compound  space group  case  method  remark  result  experiment
TaRb3CO8  Cm, #8  -  PBEsol  -  volume 17.2 Å³/atom  -
V2Li2SeTe3  P3m1, #156  at 4 GPa  r2SCAN  -  volume 19.3 Å³/atom  -
Ga2Na2SeTe3  Fmm2, #42  -  LDA  doubtful: the gap is so narrow that the bands may be inverted  hole mass (harmonic mean over directions) 0.472 m_e  -
AgMo3O8  C2/m, #12  -  PBEsol+DMFT  -  largest lasting moment of a d shell in the paramagnet 0.776 μB; largest instantaneous moment of a d shell 1.799 μB; mass enhancement of the quasiparticles 1.675  -
Ba2TiRuO6  P4/mmm  P4/mmm order with 33% unlike pairs  PBEsol+DMFT  -  largest lasting moment of a d shell in the paramagnet 0.938 μB; largest instantaneous moment of a d shell 1.757 μB; mass enhancement of the quasiparticles 2.026  -
FeIrCaGe2  I-4m2, #119  -  PET-OMat-S (machine-learned potential)  -  bulk modulus 105 GPa  -
MnCu4ZnGaSn  P4/mmm  -  WC  -  net moment 0.47 μB/atom  -
ZnMn  P4/mmm, #123  -  MACE-MPA-0 (machine-learned potential)  -  volume 13.6 Å³/atom  ZnMn (Pm-3m): volume 14.47 Å³/atom (diffraction)
Zr2HfWN4  C2/m  -  r2SCAN  -  density 10.89 g/cm³; mean distance to the nearest neighbour 2.205 Å; lattice constant a 10.43 Å; lattice constant b 3.164 Å; lattice constant c 5.672 Å; β of the conventional cell 101.7 °  -
La2PdAs2  P63/mmc  +2% biaxial strain in the (0001) plane  PBEsol  -  density of states within about 0.2 eV of the Fermi level 0.164 states/eV per atom; energy relative to the unstrained cell 10.08 meV/atom; mean in-plane stress, positive in tension 3.277 GPa  -
CH3GeNO  Pnma, #62  at 2 GPa  HSE06+D3  -  calculated smallest direct gap 6.606 eV  -
6H-SiC  P63mc, #186  started as P63mc (form 2)  SevenNet-l3i5 (machine-learned potential)  -  volume 10.5 Å³/atom  volume 10.36 Å³/atom (6-layer polytype, diffraction)
CoIrZrHf  F-43m, #216  -  r2SCAN  not the ground state  density 12.65 g/cm³; mean distance to the nearest neighbour 2.810 Å; lattice constant a 6.491 Å; mean distance from the Ir site to its 8 nearest neighbours 2.810 Å  -
MnFeGe  Pmmn  +2.4% biaxial strain in the (001) plane, other dimensions held  HSE06  -  net moment 2.06 μB/atom  -
Li3SbS3  R-3, #148  -  MACE-MPA-0 (machine-learned potential)  -  volume 20.7 Å³/atom  -
FeCo4Pd  P3m1  -  PBEsol+DMFT  -  largest lasting moment of a d shell in the paramagnet 2.053 μB; largest instantaneous moment of a d shell 2.511 μB  -